First-principles data

tetragonal GaAl2Sb3 (I-4m2) was studied in HSE06@PBE, where its computed minimum vertical band gap equals 1.313 eV.

Within MACE-MPA-0 (machine-learned potential), SrCaCo2O4 (I4/mmm) (+1.5% biaxial strain in the (110) plane, other dimensions held) is found to have a strain energy per atom of 3.278 meV/atom and an avg. in-plane stress (+ = tension) of 2.532 GPa.

Within DFT-PBEsol, NiAs-type MoN (P63/mmc) (biaxial ε_∥ = -2.4%, (10-10) plane) (remark: doubtful) is found to have a strain energy per atom of 29.72 meV/atom.

orthorhombic ordered Sn0.5Si0.25Ge0.25O2 (Pmmm) (+2% equibiaxial strain in (001), other strain components zero) was studied in PBE+D3, where its computed minimum vertical band gap equals 0.541 eV.

A nanosheet of ordered CdSn0.5Ge0.5S2 was studied in DFT (LDA), where its avg. NN distance r_NN equals 2.603 angstrom, its geometric thickness (center to center of the outermost atoms) equals 8.154 angstrom, its lattice constant a equals 3.782 angstrom, its lattice constant b equals 3.882 angstrom and its mean distance between the cadmium site and the 5 closest atoms equals 2.697 angstrom.

HfGe2SiO8 (Pm) (+0.8% biaxial strain in the (001) plane) was studied in SevenNet-0 (machine-learned potential), where its strain energy per atom equals 1.363 meV/atom and its avg. in-plane stress (+ = tension) equals 2.728 GPa.

Within DFT-PBEsol, BiSbO4 (Cmmm) (+0.8% biaxial strain in the (001) plane) is found to have an atomic volume of 14 Å³/atom. Experiment gives unstrained BiSbO4 (C2/c) a volume of 12.86 Å³/atom (293 K, diffraction).

Within DFT-PBEsol, cubic Ru3Pt (Pm-3m) is found to have an atomic volume of 14 Å³/atom.

monoclinic ordered GaP0.4As0.6 (Cm) (uniaxial strain ε = +1.5% along [100]) was studied in HSE06@PBE, where its computed minimum vertical band gap equals 1.674 eV. Experiment gives unstrained GaP0.4As0.6 (alloy, F-43m) a band gap of 1.91 eV (300 K).

Within DFT-PBE, monoclinic ordered W0.5Mo0.5O2 (P21/c) (remark: doubtful) is found to have a density of states within about 0.4 eV of the Fermi energy of 0.351 states/eV per atom.

RhCo (P-6m2) was studied in DFT-PBE, where its mean Fermi velocity ⟨v_F⟩ equals 3.521 10⁵ m/s, its spin polarization near the Fermi level equals -19.60 %, its polycrystalline shear modulus in the Voigt-Reuss-Hill approximation equals 111.9 GPa, its E_Hill equals 286.4 GPa, its C11 equals 385.9 GPa and its C12 equals 145.8 GPa.

CdHgPBr (Pmm2) was studied in DFT-PBEsol, where its computed minimum vertical band gap equals 1.070 eV.

cubic CoFe (Pm-3m) was studied in DFT-PBE, where its density of states within about 0.2 eV of the Fermi energy equals 0.696 states/eV per atom, its mean Fermi velocity ⟨v_F⟩ equals 3.545 10⁵ m/s, its spin polarization near the Fermi level equals -58.35 %, its polycrystalline shear modulus in the Voigt-Reuss-Hill approximation equals 93.90 GPa, its E_Hill equals 242.2 GPa and its C11 equals 266.1 GPa.

Within PET-OMAD-S (machine-learned potential), monoclinic ordered CdS0.8Se0.2 (Cm) (biaxial ε_∥ = +3%, (010) plane) is found to have a strain energy per atom of 12.25 meV/atom and an avg. in-plane stress (+ = tension) of 2.589 GPa.

tetragonal ordered Mg0.2Cd0.8Se (I-4m2) (uniaxial strain ε = -1% along [110]) was studied in DFT-PBEsol, where its lattice constant a equals 4.281 angstrom, its cell length c equals 30.29 angstrom, its density equals 5.198 g/cm^3, its avg. NN distance r_NN equals 2.616 angstrom, its shortest center-to-vertex distance in the Cd coordination polyhedron equals 2.634 angstrom and its largest Cd–ligand distance in the first coordination shell equals 2.637 angstrom.

Within DFT-PBEsol, a nanosheet of MoSeTe is found to have an EA of 3.8 eV.

Within DFT-PBE, CuZnO2 (P4/mmm) is found to have a density of 6.751 g/cm^3, an avg. NN distance r_NN of 2.146 angstrom, a lattice constant a of 3.035 angstrom, a cell length c of 4.296 angstrom and a mean distance between the copper site and the 6 closest atoms of 2.147 angstrom.

Within DFT-PBE, orthorhombic WMo2 (Fmmm) (strained +3.6% in shear between [100] and [001]) is found to have a computed E_g of 0.0 eV.

Within PBE0@PBE, rhombohedral AuLi7O4 (R-3m) (under 8 GPa) is found to have a computed minimum vertical band gap of 5.327 eV.

Within DFT-PBE, hexagonal LiCu3In2 (P63/mmc) is found to have a density of 6.264 g/cm^3, an avg. NN distance r_NN of 2.542 angstrom, a lattice constant a of 4.275 angstrom and a cell length c of 14.31 angstrom.

monoclinic NiCl2 (C2/m) was studied in DFT (LDA) (remark: not the ground state), where its computed E_g equals 0.4 eV. In experiments on NiCl2 (phase not stated), the band gap is 4.7 eV (charge-transfer gap).

Within DFT (r2SCAN), NaAlSi2O6 jadeite (biaxial ε_∥ = +0.75%, (001) plane) is found to have a computed minimum vertical band gap of 6.254 eV.

monoclinic LiBiZrTiO6 (Cm) was studied in MACE-MPA-0 (machine-learned potential), where its heat of formation equals -2.6 eV per atom.

Within B3LYP, TiGeO4 (Cmmm) is found to have a computed E_g of 3.0 eV.

Within DFT-PBE, orthorhombic ordered AlTa0.5Nb0.5O4 (Pnc2) (remark: doubtful: it includes the strain energy of another functional's geometry) is found to have a heat of formation of -2.8 eV per atom.

Mn2SbBi (Amm2) was studied in DFT-PBE, where its lattice constant a equals 4.150 angstrom, its lattice constant b equals 3.816 angstrom and its cell length c equals 10.34 angstrom.

Within DFT-PBEsol, tetragonal CeIr2Ga2 (I4/mmm) is found to have a magnetization M of 0.1 Bohr magnetons per atom.

Within DFT-PBE, trigonal CaZnO2 (P3m1) is found to have a computed E_g of 1.6 eV.

A sheet of Bi2Sb2SeS2Te3 was studied in DFT (LDA), where its computed E_g equals 0.6 eV.

tetragonal Ca2ScTaO6 (I4/m) was studied in MACE-MPA-0 (machine-learned potential), where its lowest optical phonon frequency at Γ (imaginary shown as negative) equals -152.8 cm⁻¹.

monoclinic ordered ScGa0.5Al0.5Se3 (Cm) was studied in DFT (r2SCAN), where its average Se-site bond length (first coordination sphere) equals 2.574 angstrom.

Within DFT-PBE, orthorhombic ordered Zr0.5Ti0.5WSi2 (Pmm2) is found to have an atomic volume of 16 Å³/atom.